Computed values

As measured, unstrained Te (P3121) has a band gap of 0.33 eV (298 K).
Task: estimate the HSE06+D3(BJ) result for trigonal tellurium (P3₁21) ((101̄0) plane strained biaxially by +1.5%, remaining dimensions unchanged).
Answer: theoretical direct gap Eg,dir 0.604 eV

Q: What does HSE03 give for Al₂NP (P6̄m2)?
A: The theoretical direct gap Eg,dir is 0.450 eV.

Task: estimate the PBE result for Na₂HCl (R3̄m) ((0001) biaxial strain, ε = -1.6%).
Answer: theoretical direct gap Eg,dir 4.242 eV

Q: What does GLLB-SC give for Ti₂GeO₆ (C222) (using the Ti₂SnO₆ cell parameters)?
A: The theoretical direct gap Eg,dir is 5.467 eV.

In the lab, unstrained BaSnO3 (cubic perovskite, Pm-3m) shows a smallest direct gap of 3.1 eV (single crystal, optical transmission).
Task: estimate the GW (G0W0@PBE) result for cubic barium tin oxide (Pm3̄m) (+1% axial strain along [111] at fixed cross-section).
Answer: theoretical direct gap Eg,dir 2.399 eV

Experiment gives Al0.5Ga1.5O3 (alloy, monoclinic beta, C2/m) a band gap of 5.15 eV (film, XPS energy loss onset).
Task: estimate the HSE06@PBE result for AlGa₃O₆ (Cm).
Answer: theoretical direct gap Eg,dir 4.525 eV

Q: What does HSE06@PBE give for Sn₃S₂Se (C2/m) (+2% axial strain along [001] at fixed cross-section)?
A: The theoretical direct gap Eg,dir is 0.726 eV.

Task: estimate the LDA result for Pb2HfSnO6 (P4/mmm) (at 20 GPa).
Answer: theoretical direct gap Eg,dir 2.493 eV

Experimentally, MgSiN2 (Pna21) has a smallest direct gap of 6.35 eV (film, optical transmittance).
Task: estimate the HSE06@PBE result for chalcopyrite magnesium silicon nitride (+3% axial strain along [110] at fixed cross-section).
Answer: theoretical direct gap Eg,dir 4.947 eV

Q: What does PBE give for Sc₄AlN₅ (R3̄m)?
A: The theoretical direct gap Eg,dir is 1.318 eV.

Task: estimate the PBEsol result for hafnium zirconate (Cmmm) ((001) biaxial strain, ε = -2%).
Answer: theoretical direct gap Eg,dir 3.752 eV

Task: estimate the HSE06@PBE result for KGaSTe (R3m).
Answer: theoretical direct gap Eg,dir 1.648 eV

Task: estimate the HSE06 result for AlNbO4 (P-4m2).
Answer: theoretical direct gap Eg,dir 3.581 eV

In the lab, unstrained Al2O3 (R-3c) shows a band gap of 9.0 eV.
Task: estimate the PBEsol result for Al2O3 (R3m) (-3% biaxial strain in the (0001) plane).
Answer: theoretical direct gap Eg,dir 4.659 eV

When BN (hexagonal layered, P63/mmc) is measured, the smallest direct gap is 6.36 eV (film, 300 K, photocurrent excitation spectroscopy).
Task: estimate the GW (G0W0@PBE) result for h-boron nitride (P6₃/mmc) (uniaxially strained by -2.4% along [11̄00]).
Answer: theoretical direct gap Eg,dir 5.248 eV

Task: estimate the LDA result for SnSiC₂ (P6₃mc) (uniaxially strained by -1.5% along [112̄0]).
Answer: theoretical direct gap Eg,dir 2.317 eV